Calculated properties

Crystal  Symmetry  Case  Method  Remark  Result  experiment
NaAu₃ZrTe₄  P4̄2m  biaxially strained by -1.2% in the (100) plane  HSE06  -  mean electron mass 0.65 m_e  -
FePt₂Co  Pmmm  -  HISS  doubtful: the cell isn't fully relaxed  net moment 1.6 μB/atom  -
InSeCl  P3m1  -  LDA  doubtful: it relaxed to a cell whose proportions differ from the given one's by over 8%  volume 25 Å³/atom  -
Sr2Co3O5  Cmmm  -  r²SCAN  -  energy of formation -1.8 eV/atom  -
Zr₃SSe₃Te₂  P3m1  -  LDA  doubtful: it includes the strain energy of another functional's geometry  energy of formation -1.2 eV/atom  -
B2 TiNi  Pm3̄m  -  r2SCAN+rVV10  -  density of states within about 0.2 eV of the Fermi level 1.253 states/eV per atom; mean Fermi velocity 3.623 10⁵ m/s  -
LaAgW₂O₈  I4̄  under uniaxial strain of +0.5% in the [110] direction  r²SCAN  -  calculated band gap 3.2 eV  -
BaSbAsO₆  P3̄1m  -  G0W0+BSE  -  binding energy of the lowest direct exciton 0.794 eV; refractive index at 589 nm with excitons 1.881  -
Mn₅Pd  P3̄m1  -  GGA-PBEsol  doubtful  density 9.491 g/cm³; mean distance to the nearest neighbour 2.418 Å; lattice constant a 2.508 Å; lattice constant c 12.24 Å; mean distance from the Mn site to its 12 nearest neighbours 2.490 Å  -
YPo  P6₃/mmc  -  rev-vdW-DF2  -  elastic constant C33 89.33 GPa; elastic constant C44 30.50 GPa; Poisson's ratio (Hill average) 0.310; longitudinal speed of sound in a polycrystal 3.332 km/s; transverse speed of sound in a polycrystal 1.747 km/s; elastic Debye temperature 183.8 K  -
SbGa₃P₂As₂  R3m  -  GGA-PBEsol  -  energy of formation -0.1 eV/atom  -
D019 Fe₃Ga  P6₃/mmc  under uniaxial strain of -2% in the [0001] direction  LDA  -  calculated band gap 0.0 eV  -
Ni₃Fe  Pmmn  -3% (001) biaxial strain, out-of-plane dimension fixed  HSE06  -  calculated band gap 0.0 eV  -
Y₂TiHf₃Ir₆  Immm  -  GGA-PBEsol  -  energy of formation -0.8 eV/atom  -
Ga5AlP2As4  Pmm2  +3.6% shear strain between [010] and [001]  optB88-vdW  -  mean electron mass 0.06 m_e  -
YAuTe₂  R3̄m  -  HSE06  -  calculated smallest direct gap 1.511 eV  -
MoNi₃  Pmmm  -  GAM  -  volume 12 Å³/atom  MoNi3 (Pmmn): volume = 11.90 Å³/atom (diffraction)
ZrS₃  P2₁/m  -  SCAN+rVV10  -  calculated band gap 1.4 eV  optical gap = 2.08 eV (ZrSe3 type, single crystal, indirect exciton gap, E perpendicular to b, optical absorption)
Sr3Sn2GeF18  R32  -  r2SCAN+rVV10  doubtful: it includes the strain energy of another functional's geometry  energy of formation -3.4 eV/atom  -
V2Ta5  I4/mmm  on the lattice of Zr2Ta5  r²SCAN  -  density of states within about 0.2 eV of the Fermi level 1.577 states/eV per atom  -
C6H7N3O3  P21/c  +0.8% biaxial strain in the (001) plane  PET-OMat-S+D3(BJ) (machine-learned potential)  -  energy relative to the unstrained cell 0.121 meV/atom; mean in-plane stress, positive in tension 0.252 GPa  -
Hg₆TeS₃Se₂  -  two-dimensional (2D) nanosheet, under an in-plane biaxial strain of +1.6%  r²SCAN  -  hole mass (harmonic mean over directions) 0.276 m_e; energy relative to the unstrained cell 1.799 meV/atom; mean in-plane stress, positive in tension 0.644 N/m  -
PtZrTiSe₆  Cm  -  HSE06  -  calculated band gap 1.0 eV  -
Y2Ni3  Cmce  on the lattice of Sc2Ni3  HSE06  -  bulk modulus 177 GPa  -
CsMg₂Cd₂As₃  P4̄m2  -  rSCAN  -  calculated smallest direct gap 1.183 eV  -
chalcopyrite CdGeAs2  I-42d  -  r²SCAN  -  elastic constant C44 42.34 GPa; Poisson's ratio (Hill average) 0.284; longitudinal speed of sound in a polycrystal 4.322 km/s; transverse speed of sound in a polycrystal 2.374 km/s; elastic Debye temperature 268.6 K  C44 = 43.2 GPa (single crystal), Poisson's ratio = 0.315, longitudinal speed of sound = 3.78 km/s, Debye temperature = 240.9 K (chalcopyrite, calorimetric, extrapolated to 0 K)
C6H9N3S2  P21  +2.4% biaxial strain in the (001) plane  r2SCAN+D3(BJ)-ATM  -  mean electron mass 2.94 m_e  -
Ga₂Te₅  I4/m  under uniaxial strain of +3% in the [100] direction  HSE06  doubtful  hole mass (harmonic mean over directions) 0.422 m_e  -
CaSnO₃  R3̄  biaxially strained by -4.5% in the (0001) plane  HSE06  -  calculated band gap 5.3 eV  unstrained CaSnO3 (R-3): band gap = 4.4 eV (powder, optical absorption)
NaCuC₂  P4/mmm  -  r2SCAN0  -  calculated band gap 2.9 eV  -
ordered TiSi₀.₅Ge₀.₅  Pmmm  -  r²SCAN  -  volume 15 Å³/atom  -
C₁₄H₁₀Sb₄  P1̄  -  r2SCAN+D3(BJ)  -  calculated band gap 0.0 eV  -